MgSn$_{2}$O$_{4}$ [#12] | SevenNet-0 (machine-learned potential) | ΔH$_{f}$ -1.75 eV per atom
Ge5Si3 [P3m1] | LAK (remark: doubtful: it includes the strain energy of another functional's geometry) | ΔH$_{f}$ 0.04 eV per atom
LaBa$_{2}$NbO$_{6}$ [#123] | LAK (remark: doubtful: it includes the strain energy of another functional's geometry) | ΔH$_{f}$ -3.08 eV per atom
KLi2AuO2 [Ama2] | vdW-DF-C09 | ΔH$_{f}$ -1.21 eV per atom
AuVCGe [#160] | DFT (PBEsol) | ΔH$_{f}$ 0.89 eV per atom
ZrSn$_{3}$S$_{3}$Se$_{5}$ [#156] | DFT-LDA (remark: doubtful: it includes the strain energy of another functional's geometry) | ΔH$_{f}$ -0.65 eV per atom
germanium selenide [#194] | PET-OMAD-S (machine-learned potential) (remark: doubtful: it includes the strain energy of another functional's geometry) | ΔH$_{f}$ -0.17 eV per atom; vs measured: GeSe (Pnma): formation enthalpy -50.3 kJ/mol (298.15 K, fluorine combustion calorimetry)
bismuth sulfide [#12] | DFT (PBE) (remark: doubtful: it includes the strain energy of another functional's geometry) | ΔH$_{f}$ -0.31 eV per atom; vs measured: Bi2S3 (Pnma): formation enthalpy -143.1 kJ/mol, or -0.2966 eV/atom (298 K, tabulated standard enthalpy of formation)
BaSr2Ti3O9 [P-3m1] | MACE-MPA-0+D3(BJ) (machine-learned potential) | ΔH$_{f}$ -3.36 eV per atom
Ga$_{7}$P$_{4}$Sb$_{3}$ [#8], Cm order with 33% unlike pairs | PET-OMAD-S+D3(BJ) (machine-learned potential) | ΔH$_{f}$ -0.20 eV per atom
Lu$_{12}$MnFe$_{2}$Pb$_{2}$ [#139] | DFT (PBE) | ΔH$_{f}$ -0.21 eV per atom
WGeSi [#8] | DFT-LDA | ΔH$_{f}$ -0.21 eV per atom
ferroelectric LiNbO3 [R3c], started as Cc | DFT (PBEsol) (remark: doubtful: it includes the strain energy of another functional's geometry) | ΔH$_{f}$ -2.55 eV per atom; vs measured: formation enthalpy -2.782 eV/atom (rhombohedral, powder, 298 K, oxide melt solution calorimetry with thermochemical cycle)
In7Bi [P-6m2] | PET-MAD-S 1.6 (machine-learned potential) | ΔH$_{f}$ 0.03 eV per atom
TaZrTi$_{2}$O$_{8}$ [#35] | r2SCAN meta-GGA (remark: doubtful: it includes the strain energy of another functional's geometry) | ΔH$_{f}$ -3.35 eV per atom
Cs$_{2}$PbSnCl$_{6}$ [#123] | r2SCAN meta-GGA (remark: doubtful: it includes the strain energy of another functional's geometry) | ΔH$_{f}$ -1.69 eV per atom
PtNiCu$_{2}$ [#12] | LAK (remark: doubtful: it includes the strain energy of another functional's geometry) | ΔH$_{f}$ -0.07 eV per atom
Zr$_{3}$VS$_{8}$ [#10] | DFT-LDA (remark: doubtful: it includes the strain energy of another functional's geometry) | ΔH$_{f}$ -1.45 eV per atom
InNbO4 [Cmmm] | SevenNet-0 (machine-learned potential) | ΔH$_{f}$ -2.16 eV per atom
CoPb$_{2}$TeO$_{6}$ [#225] | DFT (PBE) (remark: not the ground state) | ΔH$_{f}$ -0.97 eV per atom
Rb$_{3}$CuMnO$_{4}$ [#63] | PBE+U | ΔH$_{f}$ -1.54 eV per atom
Zn5SSe2Te2 [Imm2] | DFT (PBEsol) | ΔH$_{f}$ -0.55 eV per atom
NbSiC$_{2}$ [#186] | DFT (PBE) (remark: doubtful: it includes the strain energy of another functional's geometry) | ΔH$_{f}$ 0.11 eV per atom
Zr$_{2}$CN [#123] | MACE-MPA-0 (machine-learned potential) | ΔH$_{f}$ -1.38 eV per atom